DFT results

According to r2SCAN+rVV10, copper indium diselenide (Pbam) has a volume of 24 Å³ per atom. Experiment gives CuInSe2 (I-42d) a volume of 24.24 Å³/atom (diffraction).
According to HSE06, Ag5CsSe3 (P4_2/mnm) has a volume of 25 Å³ per atom. Experimentally, it has a volume of 24.30 Å³/atom (diffraction).
According to r2SCAN, Ag5Al7Ba (Imm2) has a volume of 19 Å³ per atom.
According to r2SCAN+U, O20Sc7W3 (Cmmm) has a volume of 12 Å³ per atom.
According to PBEsol, BiLiO6SZn (Pnma) has a volume of 12 Å³ per atom.
According to r2SCAN+rVV10, MgSe3Ta6 (I4/mmm) has a volume of 19 Å³ per atom.
According to r2SCAN, Nb29S4Se6 (C2/m) has a volume of 19 Å³ per atom.
At the r2SCAN level, B16Hg2V9 (R-3m) (no spin) shows a volume of 9 Å³ per atom.
According to r2SCAN, Si4Zr5 (P4_12_12) has a volume of 18 Å³ per atom.
According to r2SCAN+rVV10, BiRhSb (P2_1/c) has a volume of 23 Å³ per atom.
At the r2SCAN level, Y2CrO6 (P42/nnm) shows a volume of 14 Å³ per atom.
At the r2SCAN level, YTi31C31H (P4mm) shows a volume of 10 Å³ per atom.
At the r2SCAN+rVV10 level, SbScTi (P4/nmm) shows a volume of 21 Å³ per atom.
At the r2SCAN level, BaCaH6Mg (R3) shows a volume of 16 Å³ per atom.
At the OFR2 level, C3Te6Zr7 (P-31m) shows a volume of 21 Å³ per atom.
At the r2SCAN+rVV10 level, Bi5Se8 (R-3m) shows a volume of 29 Å³ per atom.